Simulation summary

Q: What does rVV10 give for zinc indate (R3m) (remark: without LO-TO splitting)?
A: The highest-frequency Γ mode without LO–TO splitting is 607 1/cm.

Task: estimate the PET-MAD-S 1.6+D3(BJ) (machine-learned potential) result for CaZnP (C2/m) (+2% axial strain in the [010] direction) (remark: without LO-TO splitting).
Answer: highest-frequency Γ mode without LO–TO splitting 287 1/cm

Q: What does PBEsol give for SrMg2Ti2O7 (Imm2) (-2% axial strain in the [100] direction) (remark: without LO-TO splitting)?
A: The highest-frequency Γ mode without LO–TO splitting is 768 1/cm.

Q: What does r2SCAN give for Hf3Ti2In (Cmmm) (remark: without LO-TO splitting)?
A: The highest-frequency Γ mode without LO–TO splitting is 232 1/cm.

Q: What does r2SCAN give for MgSc3Mn2 (P4/mmm) (remark: doubtful: it relaxed to a cell whose proportions differ from the given one's by over 8%; without LO-TO splitting)?
A: The highest-frequency Γ mode without LO–TO splitting is 257 1/cm.

Q: What does MEAM (force field) give for Pt2Mo-type VNi2 (uniaxially strained by +3% along [001], zero transverse strain) (remark: doubtful: it relaxed to a cell whose proportions differ from the given one's by over 8%; without LO-TO splitting)?
A: The highest-frequency Γ mode without LO–TO splitting is 353 1/cm.

Q: What does r2SCAN give for ordered SnPtS3.5Te0.5 (Cm) (remark: without LO-TO splitting)?
A: The highest-frequency Γ mode without LO–TO splitting is 337 1/cm.

Q: What does PBEsol give for Ba3MgO (Pm-3m) (+2% biaxial strain in the (001) plane, other dimensions held) (remark: without LO-TO splitting)?
A: The highest-frequency Γ mode without LO–TO splitting is 133 1/cm.

Task: estimate the MACE-MPA-0 (machine-learned potential) result for BaLiIn3 (I-4m2) (remark: without LO-TO splitting).
Answer: highest-frequency Γ mode without LO–TO splitting 226 1/cm

Q: What does PET-OMat-S (machine-learned potential) give for AgHgInSe3 (Cm) (remark: without LO-TO splitting)?
A: The highest-frequency Γ mode without LO–TO splitting is 200 1/cm.

Q: What does SevenNet-l3i5 (machine-learned potential) give for TlNbO4 (P2/c) (remark: without LO-TO splitting)?
A: The highest-frequency Γ mode without LO–TO splitting is 747 1/cm.

Q: What does PBEsol give for Ca4Ag3AuP4 (Imm2) (remark: without LO-TO splitting)?
A: The highest-frequency Γ mode without LO–TO splitting is 320 1/cm.

In the lab, unstrained AlAs (zinc blende, F-43m) shows a highest zone-centre phonon of 363 cm⁻¹ (Raman).
Q: What does LDA give for B8 aluminium arsenide (under biaxial strain of +2.4% in the (0001) plane, other dimensions fixed) (remark: without LO-TO splitting)?
A: The highest-frequency Γ mode without LO–TO splitting is 390 1/cm.

Task: estimate the r2SCAN+D3(BJ) result for hafnium tungstate (P-3m1) (under biaxial strain of +1.6% in the (0001) plane, other dimensions fixed) (remark: without LO-TO splitting).
Answer: highest-frequency Γ mode without LO–TO splitting 1041 1/cm

Task: estimate the SevenNet-l3i5 (machine-learned potential) result for CdIn2SiO6 (R-3) (remark: without LO-TO splitting).
Answer: highest-frequency Γ mode without LO–TO splitting 695 1/cm

Q: What does SevenNet-l3i5 (machine-learned potential) give for CsK2Br3 (I4/mmm) (remark: without LO-TO splitting)?
A: The highest-frequency Γ mode without LO–TO splitting is 101 1/cm.

Q: What does PBEsol give for titanium(III) nitride (P-62m) (cell parameters taken from TiO) (remark: without LO-TO splitting)?
A: The highest-frequency Γ mode without LO–TO splitting is 755 1/cm.

Task: estimate the HSE06 result for zinc aluminum selenide (I-42m) (-2% equibiaxial strain in (110)) (remark: without LO-TO splitting).
Answer: highest-frequency Γ mode without LO–TO splitting 419 1/cm

Task: estimate the PET-OMAD-S (machine-learned potential) result for TeN2 (Fd-3m) (cell parameters taken from WN2) (remark: without LO-TO splitting).
Answer: highest-frequency Γ mode without LO–TO splitting 1250 1/cm

Q: What does r2SCAN+D3(BJ) give for Sc2Te2S (R-3m) (remark: without LO-TO splitting)?
A: The highest-frequency Γ mode without LO–TO splitting is 282 1/cm.

Task: estimate the PET-OMAD-S (machine-learned potential) result for platinum digermanide (Pnnm) (+2% equibiaxial strain in (001)) (remark: without LO-TO splitting).
Answer: highest-frequency Γ mode without LO–TO splitting 232 1/cm

Task: estimate the GFN1-xTB (tight binding) result for ordered InP0.5As0.5 (R3m) (+2% equibiaxial strain in (0001)) (remark: without LO-TO splitting).
Answer: highest-frequency Γ mode without LO–TO splitting 335 1/cm

Task: estimate the HISS result for MnIn (P6/mmm) (remark: without LO-TO splitting).
Answer: highest-frequency Γ mode without LO–TO splitting 237 1/cm

Task: estimate the PBEsol result for LaLiZn2Al (Imm2) (remark: without LO-TO splitting).
Answer: highest-frequency Γ mode without LO–TO splitting 421 1/cm

Task: estimate the r2SCAN result for MgCd4Te5 (I-4) (remark: without LO-TO splitting).
Answer: highest-frequency Γ mode without LO–TO splitting 242 1/cm

Task: estimate the PBEsol result for Ta2Ni2Sn (Cmmm) (remark: without LO-TO splitting).
Answer: highest-frequency Γ mode without LO–TO splitting 303 1/cm

Task: estimate the HSE06 result for CdSiN2 (I-42d) (-2.4% equibiaxial strain in (001)) (remark: without LO-TO splitting).
Answer: highest-frequency Γ mode without LO–TO splitting 941 1/cm

Task: estimate the PBEsol result for WC-type zirconium monosulfide (-2% equibiaxial strain in (10-10)) (remark: without LO-TO splitting).
Answer: highest-frequency Γ mode without LO–TO splitting 347 1/cm

Experimentally, GaP (zinc blende, F-43m) has a highest zone-centre phonon of 367 cm⁻¹ (Raman spectroscopy).
Task: estimate the PBEsol result for GaP (P42/mnm) (remark: without LO-TO splitting).
Answer: highest-frequency Γ mode without LO–TO splitting 394 1/cm

Q: What does PBEsol give for W2VMo (Fm-3m) (on the lattice of Nb2VMo) (remark: without LO-TO splitting)?
A: The highest-frequency Γ mode without LO–TO splitting is 265 1/cm.

Task: estimate the PET-MAD-S 1.6 (machine-learned potential) result for RuPtRhAl3 (Amm2) (remark: without LO-TO splitting).
Answer: highest-frequency Γ mode without LO–TO splitting 372 1/cm

Q: What does r2SCAN give for Cu3Au-type TiIr3 (+2% equibiaxial strain in (111)) (remark: without LO-TO splitting)?
A: The highest-frequency Γ mode without LO–TO splitting is 210 1/cm.